Computed values

Formula & Space group & Case & experimental value & Method & Remark & Result \\
\hline
PtGe2 & I4/mmm & - & - & DFT (PBEsol) & - & formation energy 0.0 eV/atom \\
Hf8Al2C3N3 & P-3m1 & - & - & DFT (PBEsol) & - & formation energy -1.4 eV/atom \\
RhTe & Fm-3m & - & - & WC+SOC & - & density of states within about 0.2 eV of the Fermi level 0.742 states/eV per atom \\
ordered Sn$_{0.5}$Ge$_{0.5}$O & #129 & +1.6% biaxial strain in the (001) plane & - & HSE06@PBE & - & computed band gap 1.7 eV \\
Ti$_{2}$TaC$_{2}$Si & #156 & +1.5% shear strain between [1-100] and [11-20] & - & DFT (r2SCAN) & - & energy relative to the unstrained cell 0.998 meV/atom; shear stress 1.771 GPa \\
Nb4VN5 & I4/mmm & +3% biaxial strain in the (100) plane & - & hybrid DFT (HSE06) & - & largest spin moment on one atom 1.592 μB \\
aluminium monoxycarbide (Al$_{2}$CO) & #187 & - & - & DFT (PBE) & - & formation energy -1.2 eV/atom \\
orthorhombic HfPdPtSi2Zr & Pmc2_1, No. 26 & (010)-plane biaxial strain: +1.6% & - & DFT (PBEsol) & - & longest distance from Pd to its first shell of neighbours 3.095 Å; strain normal to the (010) plane -1.089 % \\
Ba2SrP2O8 & R-3m & - & - & hybrid DFT (HSE06) & - & computed band gap 7.3 eV \\
ordered Mg$_{0.5}$Zn$_{0.5}$O & #115 & +5.4% shear strain between [100] and [001] & - & AM05 & - & energy relative to the unstrained cell 7.601 meV/atom; shear stress 3.755 GPa \\
HgMnSSe & #156 & at 2 GPa & - & RPBE & doubtful & density of states within about 0.2 eV of the Fermi level 0.057 states/eV per atom; spin polarisation near the Fermi level 10.31 % \\
SnZnCdO$_{4}$ & #51 & - & - & DFT (PBE) & - & elastic Debye temperature 385.3 K \\
ordered PbS$_{0.5}$Se$_{0.5}$ & #166 & - & PbS0.5Se0.5 (alloy, Fm-3m): band gap 0.33 eV (300 K) & RPBE & - & computed smallest direct gap 0.541 eV \\
SbNb$_{2}$VO$_{10}$ & #6 & - & - & hybrid DFT (HSE06) & - & computed band gap 1.7 eV \\
cadmium(II) iodide (CdI$_{2}$) & - & nanosheet, +2% biaxial strain in its plane & - & vdW-DF2 & - & lowest optical phonon at the zone centre (negative if imaginary) 41.62 cm⁻¹ \\
NbKSe$_{2}$ & #194 & -3% biaxial strain in the (0001) plane, other dimensions held & - & DFT (PBE) & - & mean distance to the nearest neighbour 2.755 Å; shortest distance from Se to its first shell of neighbours 2.616 Å; longest distance from Se to its first shell of neighbours 2.616 Å \\
WSnS4 & P3m1 & on the lattice of WSnSe4 & - & DFT (LDA) & - & density of states within about 0.2 eV of the Fermi level 0.304 states/eV per atom \\
alpha-cristobalite-like CO2 & P41212 & +1% uniaxial strain along [001] & - & DFT (PBE) & - & hole mass (harmonic mean over directions) 1.481 m_e \\
PbCs$_{4}$Cl$_{6}$ & #167 & -1.6% biaxial strain in the (11-20) plane & - & DFT (PBE) & - & volume 39 Å³/atom \\
ordered Ge$_{0.75}$Si$_{0.25}$ & #187 & - & - & DFT (PBEsol) & doubtful: the gap is so narrow that the bands may be crossed or inverted & computed band gap 0.0 eV \\
NiCoF$_{4}$ & #65 & +3.6% biaxial strain in the (001) plane & - & LDA+U & doubtful: the cell isn't fully relaxed & largest spin moment on one atom 2.695 μB; energy relative to the unstrained cell 2.174 meV/atom; mean in-plane stress, positive in tension 5.143 GPa \\
Na3AlP2 & C2/c & -1.5% biaxial strain in the (001) plane & - & DFT (LDA) & - & hole mass (harmonic mean over directions) 1.326 m_e \\
SnTi$_{2}$HfO$_{8}$ & #44 & - & - & DFT (PBE) & - & mean electron effective mass 0.79 m_e \\
Zn$_{2}$CdO$_{3}$ & #44 & - & - & PBE0@PBE & - & computed smallest direct gap 2.388 eV \\